Simulation summary

1. Zr5AgIn4 (P4/mmm, tetragonal): vdW-DF3-opt1 calculated band gap 0.0 eV
2. NiSb2 (nickel diantimonide) (Pa-3, cubic), (001) facet, 9.3 Å thick: HSE N(E) within ~0.2 eV of EF 0.269 states/eV per atom
3. Sr2LaInTe4 (P2/m), neutral Sr vacancy (site 1 of 2), 32-atom cell: HSE (remark: doubtful: the moment doesn't fit the electron count, so bands are partly filled on this k-mesh) calculated largest energy gap near the Fermi level 0.219 eV, calculated energy gap between occupied and unoccupied states 0.000 eV, net spin magnetisation per cell 1 μB, largest on-site spin moment 0.128 μB
4. CuSiO3 (Pmma), Mg substituting for Si, 25% Mg: LDA+U (remark: not the ground state) calculated largest energy gap near the Fermi level 1.818 eV, calculated energy gap between occupied and unoccupied states 0.000 eV; vs expt.: undoped CuSiO3 (dehydrated dioptase, R-3): band gap 3.52 eV (powder, 300 K, UV-VIS reflectance)
5. clinopyroxene magnesium metagermanate (C2/c, monoclinic), platinum atom occupying a magnesium lattice site (site 1 of 2), 1 out of 8: DD-r²SCANH calculated largest energy gap near the Fermi level 3.769 eV, calculated energy gap between occupied and unoccupied states 3.769 eV; vs expt.: undoped MgGeO3 (Pbca): optical gap 5.68 eV (polycrystal, 295 K, diffuse reflectance)
6. WHg2TlF6 (Immm, orthorhombic): r²SCAN N(E) within ~0.4 eV of EF 0.828 states/eV per atom
7. MgAu2F8 (C2/m), sheet, 1 layer: r²SCAN+D3(BJ) electron affinity (EA) 6.0 eV
8. MgRh2Al (P4/mmm, tetragonal): r²SCAN N(E) within ~0.2 eV of EF 0.268 states/eV per atom, ⟨vF⟩ 7.782 10⁵ m/s
9. AgGa2S3I (Cm, monoclinic), phosphorus atom occupying a sulfur lattice site (next to 2 Ag and 2 Ga), 1 out of 15: r²SCAN net spin magnetisation per cell 1 μB, largest on-site spin moment 0.310 μB
10. Mg2Si (magnesium silicide) (P4/nmm, tetragonal), (100) facet, 6.2 Å thick: r²SCAN work function 4.0 eV
11. SnSiGeSe6 (C2, monoclinic): HSE ΔHf -0.4 eV per atom
12. Zr2Ti2As4Te3Se (C2, monoclinic): r²SCAN mean Te–neighbor distance (4 nearest neighbors) 2.896 angstrom, mean Se–neighbor distance (4 nearest neighbors) 2.840 angstrom
13. SnGeSe4 (P-42c, tetragonal), neutral germanium-site vacancy, 24-atom simulation cell, with respect to the elemental phases: r²SCAN formation enthalpy 1.5 eV
14. SrCaPb2Te4 (P2/m, monoclinic), aluminum atom occupying a lead lattice site (site 1 of 2), 1 out of 8: MACE-MPA-0 (machine-learned potential) substitution energy E_sub 1.1 eV
15. NaLa2C3O9F (P-6m2, hexagonal), sulfur atom occupying an oxygen lattice site (3-fold site), 1 out of 27: HSE a-axis length 5.113 angstrom, unit-cell edge length c 8.803 angstrom, average distance from the impurity site to its closest neighbour 1.743 angstrom, volume change per atom 1.730 %
16. Ta2NbW3Al2 (C2): SCAN (remark: doubtful: it includes the strain energy of another functional's geometry) ΔHf -0.1 eV per atom